Compound  Symmetry  Case  Method  Remark  Result  experiment
MgTiO3  C2/m  +1% biaxial strain in the (001) plane  GGA-PBE  -  cell volume per atom 11.5 Å³/atom  unstrained MgTiO3 (R-3): volume 10.25 Å³/atom (diffraction)
HfZrTi2Si4  Pm  +1% biaxial strain in the (010) plane  SevenNet-l3i5 (machine-learned potential)  -  cell volume per atom 16.4 Å³/atom  -
In2AlP2As  P3m1  -  PET-MAD-S 1.6 (machine-learned potential)  -  lowest Γ-point phonon frequency excluding acoustic modes (imaginary reported as negative) 47.60 1/cm  -
Al4PAs3  Amm2  +0.75% biaxial strain in the (001) plane  HSE  -  calculated min. direct gap 2.068 eV  -
TlI  Fm-3m  +1% biaxial strain in the (001) plane  GGA-PBE  without LO-TO splitting  maximum zone-center phonon frequency (no LO-TO splitting) 43 1/cm  unstrained TlI (CsCl type, Pm-3m): zone-centre TO phonon 52 cm⁻¹
In3PSb2  I4/mmm  at 2 GPa  r²SCAN  -  a-axis length 4.143 Å; unit cell dimension c 17.56 Å; mass density 6.820 g/cm³; average nearest-neighbor distance 2.806 Å; minimum first-shell coordination distance d_min of In 2.674 Å; distance from In to its farthest first-shell neighbor 3.141 Å  -
Cd2MnSeTe2  Imm2  -1% biaxial strain in the (001) plane  HSE  -  max. atomic spin moment m_s 4.469 Bohr magnetons  -
Hf4S7Se  P3m1  -  MACE-MPA-0+D3(BJ) (machine-learned potential)  -  lowest Γ-point phonon frequency excluding acoustic modes (imaginary reported as negative) 50.22 1/cm  -